C2H3MnN9O (P21/c): theory against experiment

Volume: calculated: r2SCAN+rVV10 9.74 Å³/atom | lab: 10.28 Å³/atom (293 K, diffraction); 10.25 Å³/atom (296 K, diffraction)